{"formula": "TiB", "sg": "Pnma", "case": "+1.5% uniaxial strain along [100]", "observed": "TiB (Pnma): a = 6.12, b = 3.06, c = 4.56 Å (diffraction, on the paper's own axes); unstrained TiB (Pnma): density = 4.56 g/cm³", "xc": "r2SCAN", "unit cell dimension a [Å]": 6.196, "unit-cell edge length b [Å]": 3.041, "unit-cell edge length c [Å]": 4.540, "density ρ [g cm⁻³]": 4.556, "average nearest-neighbour interatomic distance [Å]": 2.084, "distance from boron to the closest atom in its first coordination shell [Å]": 1.810}
{"formula": "SnIn₄Au₂", "sg": "No. 107", "case": "-2.4% uniaxial strain along [001]", "xc": "r2SCAN", "unit cell dimension a [Å]": 3.338, "unit-cell edge length c [Å]": 29.24, "density ρ [g cm⁻³]": 9.905, "average nearest-neighbour interatomic distance [Å]": 3.031, "distance from indium to the closest atom in its first coordination shell [Å]": 2.974, "first-shell In bond distance (max.) [Å]": 3.667}
{"formula": "AlInPAs", "sg": "No. 25", "xc": "r2SCAN", "unit cell dimension a [Å]": 4.070, "unit-cell edge length b [Å]": 4.097, "unit-cell edge length c [Å]": 5.793, "density ρ [g cm⁻³]": 4.258, "average nearest-neighbour interatomic distance [Å]": 2.455}
{"formula": "InAu₆Ge", "sg": "No. 139", "xc": "r2SCAN", "unit cell dimension a [Å]": 5.129, "unit-cell edge length c [Å]": 11.23, "density ρ [g cm⁻³]": 15.39, "average nearest-neighbour interatomic distance [Å]": 2.796}
{"formula": "Al₄GaN₂P₃", "sg": "No. 119", "case": "+1% uniaxial strain along [001]", "xc": "HSE06", "unit cell dimension a [Å]": 3.567, "unit-cell edge length c [Å]": 24.79, "density ρ [g cm⁻³]": 3.145, "average nearest-neighbour interatomic distance [Å]": 2.122, "distance from nitrogen to the closest atom in its first coordination shell [Å]": 2.003, "first-shell N bond distance (max.) [Å]": 2.008}
{"formula": "CoHfGe", "sg": "No. 62", "case": "+0.5% uniaxial strain along [010]", "xc": "r2SCAN", "unit cell dimension a [Å]": 6.439, "unit-cell edge length b [Å]": 3.907, "unit-cell edge length c [Å]": 7.110, "density ρ [g cm⁻³]": 11.51, "average nearest-neighbour interatomic distance [Å]": 2.491, "distance from hafnium to the closest atom in its first coordination shell [Å]": 2.718}
{"formula": "TiCaF₅", "sg": "No. 15", "observed": "b = 6.614 Å (single crystal, X-ray diffraction, on the paper's own axes)", "xc": "r2SCAN", "unit cell dimension a [Å]": 9.078, "unit-cell edge length b [Å]": 6.605, "unit-cell edge length c [Å]": 7.662, "density ρ [g cm⁻³]": 2.915, "average nearest-neighbour interatomic distance [Å]": 1.993, "interaxial angle β in the conventional cell [degrees]": 114.9}
{"formula": "Zn₂Ni₂NbTi", "sg": "No. 164", "case": "-0.75% biaxial strain in the (0001) plane", "xc": "r2SCAN", "unit cell dimension a [Å]": 4.222, "unit-cell edge length c [Å]": 5.156, "density ρ [g cm⁻³]": 8.115, "average nearest-neighbour interatomic distance [Å]": 2.485, "distance from zinc to the closest atom in its first coordination shell [Å]": 2.438, "first-shell Zn bond distance (max.) [Å]": 2.779}
{"formula": "Au2InBi", "sg": "P4/mmm", "xc": "r2SCAN", "unit cell dimension a [Å]": 4.106, "unit-cell edge length c [Å]": 5.802, "density ρ [g cm⁻³]": 12.19, "average nearest-neighbour interatomic distance [Å]": 2.901, "distance from gold to the closest atom in its first coordination shell [Å]": 2.901, "first-shell Au bond distance (max.) [Å]": 2.903}
{"formula": "Sn4GeTe5", "sg": "I4", "case": "+1% biaxial strain in the (001) plane", "xc": "r2SCAN", "unit cell dimension a [Å]": 10.06, "unit-cell edge length c [Å]": 6.375, "density ρ [g cm⁻³]": 6.102, "average nearest-neighbour interatomic distance [Å]": 2.963, "distance from tellurium to the closest atom in its first coordination shell [Å]": 2.764, "first-shell Te bond distance (max.) [Å]": 3.610}
{"formula": "Fe8Ag", "sg": "I4/mmm", "case": "-2.4% biaxial strain in the (001) plane", "xc": "PBEsol", "unit cell dimension a [Å]": 8.362, "unit-cell edge length c [Å]": 3.001, "density ρ [g cm⁻³]": 8.779, "average nearest-neighbour interatomic distance [Å]": 2.403, "distance from iron to the closest atom in its first coordination shell [Å]": 2.316, "first-shell Fe bond distance (max.) [Å]": 3.001}
{"formula": "Ca4CuO5", "sg": "I4/m", "xc": "r2SCAN", "unit cell dimension a [Å]": 7.341, "unit-cell edge length c [Å]": 4.821, "density ρ [g cm⁻³]": 3.885, "average nearest-neighbour interatomic distance [Å]": 2.237}